{"compound": "ZrTiN2", "space_group": "P4/mmm, no. 123", "system": "-2.4% biaxial strain in the (001) plane", "method": "MACE-MPA-0 (machine-learned potential)", "energy relative to the unstrained cell [meV/atom]": 23.70, "mean in-plane stress, positive in tension [GPa]": -15.15}
{"compound": "GeRuSi", "space_group": "F-43m, no. 216", "method": "SevenNet-l3i5 (machine-learned potential)", "lowest optical phonon at the zone centre (negative if imaginary) [cm⁻¹]": 169.1}
{"compound": "TiGe3Si2N8", "space_group": "Pm", "method": "PET-MAD-S 1.6 (machine-learned potential)", "lowest optical phonon at the zone centre (negative if imaginary) [cm⁻¹]": 115.1}
{"compound": "Rb2FBr", "space_group": "P4/mbm, no. 127", "method": "PBE+D3(BJ)", "mean electron effective mass [m_e]": 0.42}
{"compound": "Na2CuGe2O6", "space_group": "P21/c", "method": "DFT-PBE", "largest spin moment on one atom [μB]": 0.581}
{"compound": "rock-salt LuS", "space_group": "Fm-3m", "method": "revPBE", "remark": "doubtful: it includes the strain energy of another functional's geometry", "formation energy [eV/atom]": -1.67, "measured": "formation enthalpy = -416.6 kJ/mol (powder, 298 K, Knudsen effusion mass spectrometry with Gibbs-Duhem integration)"}
{"compound": "MgZn4O5", "space_group": "R-3m", "method": "MACE-MPA-0 (machine-learned potential)", "elastic constant C44 [GPa]": 58.95, "Poisson's ratio (Hill average)": 0.323, "longitudinal speed of sound in a polycrystal [km/s]": 6.656, "transverse speed of sound in a polycrystal [km/s]": 3.402, "elastic Debye temperature [K]": 525.3}
{"compound": "In5P2Sb3", "space_group": "R3m, no. 160", "method": "DFT-PBE", "remark": "doubtful: the gap is so narrow that the bands may be crossed or inverted", "calculated smallest direct gap [eV]": 0.032}